DFT results

## Co7 Ni1 Si16 in Fm-3m, no. 225
r²SCAN results
wavenumber shift per unit pressure of the highest-lying mode: 4.0 cm-1/GPa
Grueneisen coefficient of the highest-lying vibrational mode: 1.96
γ_min for phonon modes with ω ≥ 50 cm-1: 1.2
bulk modulus (K): 195 GPa

## Cu1 Ge2 Zr1 in P4/nmm, no. 129
r²SCAN results
wavenumber shift per unit pressure of the highest-lying mode: 3.6 cm-1/GPa
Grueneisen coefficient of the highest-lying vibrational mode: 1.86
γ_min for phonon modes with ω ≥ 50 cm-1: 1.5
bulk modulus (K): 125 GPa

## niobium subcarbide in P-3m1, no. 164
r²SCAN results
wavenumber shift per unit pressure of the highest-lying mode: 3.1 cm-1/GPa
Grueneisen coefficient of the highest-lying vibrational mode: 1.19
γ_min for phonon modes with ω ≥ 50 cm-1: 1.19
bulk modulus (K): 233 GPa

## La1 P12 Ru4 in Im-3, no. 204
r²SCAN results
wavenumber shift per unit pressure of the highest-lying mode: 4.9 cm-1/GPa
Grueneisen coefficient of the highest-lying vibrational mode: 1.98
γ_min for phonon modes with ω ≥ 50 cm-1: 0.36
bulk modulus (K): 173 GPa
experimental value: bulk modulus 172 GPa (powder, high-pressure synchrotron XRD)